First-principles data

monoclinic NaGaBi in C2/m, [100]–[010] shear strain: +2.4%; HSE06 hybrid DFT; theoretical band gap: 0.0 eV
trigonal CaH2Se2 in P-3m1; HSE06 hybrid DFT; theoretical band gap: 4.0 eV
monoclinic LiY2RuO6 in C2/m, under 5 GPa pressure; PBEsol+DMFT; theoretical band gap: 1.0 eV
hexagonal Y3CuSnSe7 in P63, keeping the La3CuSnSe7 lattice; CAM-B3LYP; theoretical band gap: 4.9 eV
monoclinic La3Cu2Zn4 in C2/m, [100]–[010] shear strain: +3.6%; HISS; theoretical band gap: 0.0 eV
rhombohedral Al4ZrTi2O12 in R-3, under uniaxial strain of +3% in the [11-20] direction; DFT (PBEsol); theoretical band gap: 3.0 eV
Mg2CdSn3O6 in Cm, +6.75% shear strain between [100] and [010]; r2SCAN+D3(BJ); theoretical band gap: 1.9 eV
orthorhombic Ba3S in Cmme; r2SCAN meta-GGA; theoretical band gap: 0.0 eV
triclinic PSnF7 in P-1; GW (G₀W₀@PBEsol); theoretical band gap: 7.8 eV
triclinic C12H12Br2Cl2AgN2 in P-1; r2SCAN+D3(BJ) (remark: doubtful: the cells may be in different spin or electronic states, so their differences needn't come from the stated change); theoretical band gap: 0.0 eV
cubic perovskite BaZrO3; DFT-LDA; theoretical band gap: 3.1 eV [observed: band gap = 5.0 eV (perovskite, powder, optical spectroscopy)]
hexagonal Ba2PtCoSb2 in P-6m2; HSEsol; theoretical band gap: 0.0 eV
cubic SrVO3 in Pm-3m, [110]–[001] shear strain: +2.25%; vdW-DF2; theoretical band gap: 0.0 eV
monoclinic Nb2Sn3S10 in C2/m, [010]–[100] shear strain: +1.5%; HSE06+D3(BJ) (remark: doubtful: the cells may differ in a second way, such as a distortion that only some of them made, so their differences needn't come from the stated change); theoretical band gap: 0.8 eV
rhombohedral InGa6As7 in R3; HISS; theoretical band gap: 1.5 eV
orthorhombic C14H8N2Se3 in Pca21, under 8 GPa pressure; DSH (remark: doubtful: differences from other cells or methods may come from unequal k-meshes, smearings or other settings); theoretical band gap: 2.0 eV
trigonal In2Al2SbAs3 in P3m1; vdW-DF-C09 (remark: doubtful: the gap is so narrow that the bands may be crossed or inverted); theoretical band gap: 0.1 eV
monoclinic Ca2SOCl2 in C2; HSE06+D3; theoretical band gap: 3.5 eV
rhombohedral Cs2Rb2HgSb2 in R-3m; DFT-LDA; theoretical band gap: 0.8 eV
Gd2Mn2O7 in C2/m, -2.4% uniaxial strain along [100]; HSE06 hybrid DFT; theoretical band gap: 0.0 eV
rhombohedral ZnIn2GeO6 in R3, under uniaxial strain of -0.8% in the [0001] direction; HSE06 hybrid DFT; theoretical band gap: 3.3 eV
orthorhombic Ta6V2Pd in Immm, under uniaxial strain of +0.5% in the [010] direction; r2SCAN meta-GGA; theoretical band gap: 0.0 eV
Ta2Te3 in C2/m, +1% biaxial strain in the (001) plane, other dimensions held; rev-vdW-DF2; theoretical band gap: 0.0 eV
cubic TiMoMn4 in F-43m; vdW-DF-cx; theoretical band gap: 0.0 eV
cubic YSb in Pm-3m, keeping the LaSb lattice; LAK; theoretical band gap: 0.0 eV
rhombohedral SiCl3 in R-3, biaxially strained by -0.8% in the (0001) plane; HSE12; theoretical band gap: 6.8 eV
orthorhombic SnSi2O4 in Pmc21; DFT (PBEsol); theoretical band gap: 0.0 eV
tetragonal CsK2InBr4 in I4/mmm, under 4 GPa pressure; HSE06 hybrid DFT; theoretical band gap: 2.7 eV
orthorhombic CdZnTe2 in Pmm2; HSE06 hybrid DFT; theoretical band gap: 1.7 eV
orthorhombic GaIn3P2Sb2 in Amm2; HISS; theoretical band gap: 0.6 eV
tetragonal Mn2AgAl3 in P4/mmm, under uniaxial strain of -3% in the [001] direction; SCAN+rVV10; theoretical band gap: 0.0 eV
tetragonal GeS2 in I-42d, under uniaxial strain of -1.5% in the [001] direction; RS-DDH; theoretical band gap: 4.1 eV [observed: unstrained GeS2 (phase not stated): band gap = 3.4 eV]